In2AlPSb2 (P3m1), (11-20) surface, 8.7 Å film by DFT-PBE (remark: doubtful: it includes the strain energy of another functional's geometry) => γ$_{surf}$ 0.24 J/m^2
Bi1 O6 Sc3 (R3) by DFT-PBE => computed band-gap energy 3.11 eV
Sn3S5Se (P3m1) by PBE+D3(BJ) => a-axis lattice constant 3.696 angstrom, length of lattice vector c 17.51 angstrom
Ge5 Sn1 (P3m1), Mn dopant on a Sn site, 1 in 4 by DFT-PBE => a-axis lattice constant 4.117 angstrom, length of lattice vector c 10.31 angstrom, average distance from the dopant site to its 4 nearest neighbors 2.448 angstrom, atomic volume change ΔΩ/Ω$_0$ -2.729 %
MgRh, (110) film, about 11 Å thick, with Ni for the outermost Rh by DFT-PBEsol => work function φ 3.83 eV
Mg1 O4 Zn3 (Pm$\bar{3}$m), neutral O vacancy (next to 6 Zn), 32-atom cell by LDA (VWN) => computed largest spacing between adjacent energy levels near the Fermi level 1.556 eV, computed gap between the highest occupied and lowest unoccupied levels 1.556 eV [measured: Mg0.25Zn0.75O (alloy, wurtzite, P63mc): band gap = 3.8 eV (film, 300 K, optical absorption)]
corundum-type diindium trioxide(0001) surface (R$\bar{3}$c), 7.3 Å film by WC (remark: doubtful: it includes the strain energy of another functional's geometry) => γ$_{surf}$ 1.11 J/m^2
matlockite-type BaFCl(100) surface, 10.9 Å film by DFT (r2SCAN) => γ$_{surf}$ 0.51 J/m^2
ZnO (zinc monoxide), (10$\bar{1}$0) surface, 11.2 Å film by PBEsol+D3(BJ) => E$_{vac}$ − E$_{VBM}$ 5.76 eV [measured: ionisation energy = 8 eV ((10-10) face)]
Ge1 N4 Si1 Sn1 (Pm), C dopant on a N site (site 8 of 8), 12.5% C by DFT (r2SCAN) => total magnetic moment per cell 1 Bohr magnetons, max. atomic spin moment m$_s$ 0.445 Bohr magnetons
FeAs2 (Pnnm) by DFT (r2SCAN) => computed largest spacing between adjacent energy levels near the Fermi level 0.519 eV, computed gap between the highest occupied and lowest unoccupied levels 0.519 eV [measured: band gap = 0.2 eV (marcasite, single crystal, electrical resistivity)]
Al3 Ga1 O6 (R$\bar{3}$), neutral Ga vacancy, 40-atom cell by DFT-PBE => average outward displacement of the defect's nearest neighbors 0.122 angstrom, maximum atomic displacement in the host lattice 0.131 angstrom
TaWS4 (P-6m2), Fe substituting for W, 1 in 4 by PBE+D3(BJ) => a-axis lattice constant 3.228 angstrom, length of lattice vector c 11.90 angstrom, average distance from the dopant site to its 6 nearest neighbors 2.338 angstrom, atomic volume change ΔΩ/Ω$_0$ -1.060 %
La1 Sr1(11$\bar{2}$0) surface (P$\bar{6}$m2), 7.7 Å film by DFT-PBEsol => work function φ 2.65 eV
MnBi (manganese bismuthide) (P6$_3$/mmc), (10$\bar{1}$0) surface, 7.5 Å film by DFT-PBE => average distance from each atom to its closest neighbor 2.784 angstrom, height difference between the highest and lowest nuclei in the film 6.242 angstrom, shortest interatomic contact 2.724 angstrom
MgCdSe2 (I-42d) by PBE+D3(BJ) (remark: doubtful: it includes the strain energy of another functional's geometry) => ΔH$_f$ -0.90 eV per atom
GaAs, (10-10) film, about 10 Å thick by DFT (r2SCAN) => electron affinity χ 3.77 eV
Mo1 Si4 W1 (C2/m) by DFT-PBEsol => a-axis lattice constant 8.449 angstrom, unit cell dimension b 3.199 angstrom, length of lattice vector c 12.38 angstrom, density ρ 8.139 g cm⁻³, average distance from each atom to its closest neighbor 2.590 angstrom, β (conventional cell) 106.9 degrees
SnGeO2 (P4/nmm), F substituting for O (next to 4 Ge), 1 in 16 by rVV10 (remark: doubtful) => substitution energy E$_{sub}$ 0.31 eV
F10 Mg1 V2 Zn1 (C2) by hybrid DFT (HSE06) => net magnetic moment μ 0.29 μ_B/atom
H1 Mo1 V1 (Cm) by AM05 => compression modulus 239 GPa
C2 Nb1 Ti1(110) surface (P4/mmm), 6.6 Å film by WC => work function φ 3.75 eV
FeCoNi (P3m1), (11-20) surface, 3.7 Å film by DFT (r2SCAN) => electronic DOS in a window of about ±0.2 eV centered on the Fermi energy 0.821 states/eV per atom, spin polarisation near the Fermi level -62.12 %, max. atomic spin moment m$_s$ 3.104 Bohr magnetons
EuGe2-type barium silicide by PET-OMAD-S (machine-learned potential) => volume 24.6 Å3/atom [measured: volume = 25.20 Å³/atom (diffraction)]